Simulation summary

| Compound | Symmetry | System | lab value | Functional | Remark | Volume [Å³/atom] |
|---|---|---|---|---|---|---|
| trigonal scandium indium gallium nitride Sc₉In₂GaN₃ | P-3m1, #164 | - | - | DFT-r2SCAN | - | 17.5 |
| rhombohedral Ag-Cu-Ni-In compound Ag₃Cu₂NiIn₂ | R3m, #160 | pressurized to 10 GPa | - | DFT-PBEsol | - | 14.5 |
| InGa2TiP4 | P-42m | - | - | DFT-PBEsol | - | 21.8 |
| tetragonal ordered Sn₀.₂₅Ge₀.₅Si₀.₂₅Se₂ | P-4, #81 | +1% (100) biaxial strain | - | DFT-HSE06 | - | 29.7 |
| cubic Ti-Nb-Co compound TiNbCo₆ | Fm-3m, #225 | - | - | PET-OMat-S (machine-learned potential) | - | 11.8 |
| Fe6PtPdNi2 | P4mm | -1.5% biaxial strain in the (001) plane | - | DFT-PBEsol | - | 11.9 |
| rhombohedral MgZnPbTiO₆ | R3, #146 | - | - | PET-OMat-S (machine-learned potential) | - | 11.7 |
| orthorhombic ordered Cs₀.₅Rb₁.₅PBr₅ | Pmm2, #25 | pressurized to 0.5 GPa | - | r2SCAN+D3(BJ) | - | 34.2 |
| cubic Ta-Mo-Ni-Al compound TaMoNiAl | F-43m, #216 | - | - | PET-OMat-S (machine-learned potential) | - | 14.9 |
| hexagonal Sc-Ni-Ga compound ScNi₃Ga₂ | P6₃/mmc, #194 | -3% strain applied along the [0001] axis | - | DFT-r2SCAN | - | 13.2 |
| cubic Mn-Co-Al compound Mn₂CoAl | F-43m, #216 | +0.75% (110) biaxial strain | - | N12 | doubtful | 11.2 |
| orthorhombic Ni-Al-Sn compound Ni₆Al₅Sn | Cmmm, #65 | - | - | DFT-HSE06 | - | 12.4 |
| trigonal Ti₃Mo₃CN₂ | P31m, #157 | - | - | r2SCAN+D3(BJ)-ATM | - | 12.2 |
| wurtzite BeO | P63mc | -3.6% uniaxial strain along [1-100] | unstrained BeO (P63mc): volume = 6.90 Å³/atom (diffraction) | PET-OMat-S (machine-learned potential) | - | 6.9 |
| orthorhombic chromium tungsten boride CrWB₈ | Pmn2₁, #31 | pressurized to 8 GPa | - | SevenNet-0 (machine-learned potential) | - | 7.9 |
| orthorhombic ordered Zr₀.₂₅Hf₀.₇₅N | Cmmm, #65 | - | - | MACE-MPA-0 (machine-learned potential) | - | 11.8 |